First-principles data

CaH<sub>6</sub>LuNa (space group No. 174) by DFT (PBEsol) (remark: without LO-TO splitting) => top zone-centre optical mode 1214 cm⁻¹
In4GaP3As2 (space group R3m), +1.5% uniaxial strain along [11-20] by MACE-MPA-0 (machine-learned potential) (remark: without LO-TO splitting) => top zone-centre optical mode 327 cm⁻¹
MnMoN2 (space group P63/mmc) by SevenNet-0 (machine-learned potential) (remark: not the ground state; without LO-TO splitting) => top zone-centre optical mode 600 cm⁻¹
Ba<sub>2</sub>GeLi<sub>3</sub> (space group No. 166) by r2SCAN meta-GGA (remark: doubtful: it relaxed to a cell whose proportions differ from the given one's by over 8%; without LO-TO splitting) => top zone-centre optical mode 334 cm⁻¹
Ga<sub>2</sub>In<sub>2</sub>STe<sub>3</sub> (space group No. 156) by DFT-LDA (remark: without LO-TO splitting) => top zone-centre optical mode 291 cm⁻¹
Ge<sub>7</sub>Pb (space group No. 121) by GFN1-xTB (tight binding) (remark: without LO-TO splitting) => top zone-centre optical mode 218 cm⁻¹
Pt2Ge2TeS (space group P21), at 20 GPa by r2SCAN meta-GGA (remark: without LO-TO splitting) => top zone-centre optical mode 354 cm⁻¹
Ba<sub>4</sub>O<sub>5</sub>Pb (space group No. 79), (001)-plane biaxial strain: +2% by r2SCAN meta-GGA (remark: without LO-TO splitting) => top zone-centre optical mode 399 cm⁻¹
Cd2SnS2Te (space group P3m1) by PET-MAD-S 1.6 (machine-learned potential) (remark: without LO-TO splitting) => top zone-centre optical mode 233 cm⁻¹
BrIIn<sub>2</sub>Te<sub>2</sub> (space group No. 8) by PET-OMat-S+D3(BJ) (machine-learned potential) (remark: without LO-TO splitting) => top zone-centre optical mode 220 cm⁻¹
Cl<sub>3</sub>FRb<sub>2</sub>V (space group No. 71) by HSE06 hybrid DFT (remark: not the ground state; without LO-TO splitting) => top zone-centre optical mode 340 cm⁻¹
RbNa2As (space group Fm-3m) by PET-MAD-S 1.6 (machine-learned potential) (remark: without LO-TO splitting) => top zone-centre optical mode 152 cm⁻¹
Ca<sub>6</sub>GaInO<sub>2</sub> (space group No. 225), pressurized to 4 GPa by vdW-DF-C09 (remark: without LO-TO splitting) => top zone-centre optical mode 376 cm⁻¹
AlCo<sub>2</sub>Ni (space group No. 123) by r2SCAN meta-GGA (remark: without LO-TO splitting) => top zone-centre optical mode 354 cm⁻¹
Al<sub>2</sub>NiTi (space group No. 123) by DFT (PBEsol) (remark: without LO-TO splitting) => top zone-centre optical mode 404 cm⁻¹
SnS2 (space group Fd-3m) by PET-OMAD-S (machine-learned potential) (remark: without LO-TO splitting) => top zone-centre optical mode 314 cm⁻¹ [observed: SnS2 (P-3m1): highest zone-centre phonon = 339 cm⁻¹ (single crystal, room-temperature far-infrared reflectivity)]